{"formula": "Sc₂InB₂N₅", "sg": "Immm", "xc": "PET-MAD-S 1.6 (machine-learned potential)", "E_form [eV per atom]": -0.16}
{"formula": "GeCSe₄", "sg": "C2/m", "xc": "GGA-PBEsol", "E_form [eV per atom]": 0.38}
{"formula": "TaWCN", "sg": "Pmm2", "xc": "SevenNet-0 (machine-learned potential)", "E_form [eV per atom]": -0.31}
{"formula": "Pb₂ZrTiO₆", "sg": "P4/mmm", "xc": "GGA-PBEsol", "E_form [eV per atom]": -2.43}
{"formula": "Ta₂O₅", "sg": "Cmmm", "xc": "GGA-PBE", "E_form [eV per atom]": -2.85, "observed": "Ta2O5 (phase not stated): formation enthalpy = -488.8 kcal/mol (298 K, combustion calorimetry)"}
{"formula": "Na2LiInP2", "sg": "P-4m2", "xc": "MS2", "E_form [eV per atom]": -0.54}
{"formula": "Co₃Fe", "sg": "Pm3̄m", "xc": "DFT-LDA", "E_form [eV per atom]": 0.03}
{"formula": "HfMoN₂", "sg": "P3̄m1", "xc": "PET-MAD-S 1.6 (machine-learned potential)", "E_form [eV per atom]": -1.00}
{"formula": "ordered Cs₀.₅Na₀.₅F", "sg": "R3̄m", "xc": "GGA-PBE", "E_form [eV per atom]": -2.55}
{"formula": "TaNbN2", "sg": "P3m1", "xc": "GGA-PBEsol", "E_form [eV per atom]": -0.92}
{"formula": "NbCl5", "sg": "I4/m", "xc": "PET-MAD-S 1.6 (machine-learned potential)", "remark": "doubtful: it includes the strain energy of another functional's geometry", "E_form [eV per atom]": -1.41, "observed": "NbCl5 (C2/m): formation enthalpy = -797.1 kJ/mol (298 K)"}
{"formula": "Ca₂TiSnO₆", "sg": "P4/mmm", "xc": "r²SCAN", "remark": "doubtful: it includes the strain energy of another functional's geometry", "E_form [eV per atom]": -2.85}
{"formula": "Sr₂ZrTiO₆", "sg": "Amm2", "case": "space group Cm before optimization", "xc": "r²SCAN", "E_form [eV per atom]": -3.49}
{"formula": "PtSi", "sg": "F4̄3m", "xc": "SevenNet-0 (machine-learned potential)", "E_form [eV per atom]": -0.31, "observed": "PtSi (Pnma): formation enthalpy = -120 kJ/mol (298.15 K)"}
{"formula": "TlAlPAs", "sg": "Pmm2", "xc": "PW91", "E_form [eV per atom]": -0.19}
{"formula": "wurtzite HgTe", "xc": "GGA-PBE", "E_form [eV per atom]": -0.19, "observed": "HgTe (F-43m): formation enthalpy = -33.9 kJ/mol (298 K)"}
{"formula": "HfZrCN", "sg": "P4/mmm", "xc": "GGA-PBE", "E_form [eV per atom]": -1.47}
{"formula": "ordered Sc₀.₅Al₀.₅N", "sg": "Pmmn", "xc": "MS2", "E_form [eV per atom]": -1.63}
{"formula": "Sr₂LaTaO₆", "sg": "P4/mmm", "xc": "PW91", "E_form [eV per atom]": -2.88}
{"formula": "Y₃GaAlN₅", "sg": "Cm", "xc": "DFT-LDA", "remark": "doubtful: it includes the strain energy of another functional's geometry", "E_form [eV per atom]": -1.53}
{"formula": "YGa₃", "sg": "Pm3̄m", "xc": "GGA-PBEsol", "E_form [eV per atom]": -0.58}
{"formula": "CrMnSbO₆", "sg": "P4₂nm", "xc": "PBE+U", "E_form [eV per atom]": -2.00}
{"formula": "SnGe6Pb", "sg": "P3m1", "xc": "r²SCAN", "E_form [eV per atom]": 0.16}
{"formula": "ordered Mo₀.₇₅W₀.₂₅S₂", "sg": "Imm2", "xc": "rev-vdW-DF2", "E_form [eV per atom]": -1.02}